1. W3GeSi5 [Cm, no. 8], shear strain of +3% between the [001] and [010] directions: PET-MAD-S 1.6 (machine-learned potential) strain energy per atom 7.722 meV/atom, shear stress τ 6.155 GPa
2. infinite-layer CaCoO2 [P4/mmm, no. 123], under uniaxial strain of +1.6% in the [100] direction: LDA total density of states (TDOS) at E_F 0.822 states/eV per atom, mean Fermi velocity ⟨v_F⟩ 2.739 10⁵ m/s, spin polarization around the Fermi energy -74.25 %, largest local spin magnetic moment μ_spin 1.674 μ_B
3. γ-Sn3N4: PBE average volume per atom 13.5 Å^3/atom
4. NaLiTe2 [P63/mmc]: PBE (remark: doubtful) density of electronic states g(E) within roughly 0.2 eV on either side of the Fermi level 0.087 states/eV per atom
5. Sn2CSi [R3m, no. 160]: PBE mass density 5.271 g/cm3, average nearest-neighbor distance ⟨d_NN⟩ 2.172 angstrom, lattice parameter a 3.920 angstrom, unit-cell parameter c 19.71 angstrom, ⟨d_NN⟩ (C site, 4-fold coordination) 2.242 angstrom
6. PbZnSiS4 [R3m, no. 160], at a pressure of 6 GPa: optB88-vdW theoretical E_gap 0.00 eV
7. AlGaAs2 [Pm, no. 6]: PBEsol theoretical E_g (direct) 0.878 eV
8. trigonal Se [P3121]: PBE VRH shear modulus G 7.23 GPa, Young's modulus E in the Hill approximation 17.69 GPa, stiffness matrix element C11 9.24 GPa, stiffness matrix element C12 3.04 GPa, stiffness matrix element C13 10.73 GPa; vs measured: shear modulus 6.46 GPa (gray), Young's modulus 24 GPa, C11 18.7 GPa (hexagonal, single crystal, 300 K), C12 6.6 GPa (single crystal), C13 20.2 GPa (single crystal)
9. CsAuO [Cmcm, no. 63]: PBE (remark: without LO-TO splitting) maximum zone-center phonon frequency (no LO-TO splitting) 506 cm⁻¹
10. TaWMo2Se8 [Pmm2, no. 25]: r2SCAN+D3(BJ) distance from tungsten to the furthest atom in its first coordination sphere 2.543 angstrom
11. 3R β-In2Se3: PBE+D3(BJ) bulk modulus K 40 GPa; vs measured: In2Se3 (beta' (monoclinic, layered), C2/m): bulk modulus 41.7 GPa (powder, synchrotron XRD in diamond anvil cell)
12. WMoSeTe3, free-standing 2D crystal: r²SCAN lattice parameter a 3.502 angstrom, cell length b 6.054 angstrom, average nearest-neighbor distance ⟨d_NN⟩ 2.631 angstrom, thickness t measured between outermost atomic centres 3.667 angstrom
13. HfSiS [P4/nmm, no. 129], under biaxial strain of -1% in the (001) plane: PBEsol average volume per atom 16.0 Å^3/atom; vs measured: unstrained HfSiS (P4/nmm): volume 16.52 Å³/atom (diffraction)
14. Al4P2AsSb [Pmm2], +1.5% uniaxial strain along [100]: PBE (remark: without LO-TO splitting) maximum zone-center phonon frequency (no LO-TO splitting) 387 cm⁻¹
15. MoWO5 [Amm2, no. 38]: PBEsol density of electronic states g(E) within roughly 0.4 eV on either side of the Fermi level 0.319 states/eV per atom
16. Au3Cd [Pm-3m]: SCAN average volume per atom 17.6 Å^3/atom; vs measured: Au3Cd (P4/mmm): volume 17.46 Å³/atom (diffraction)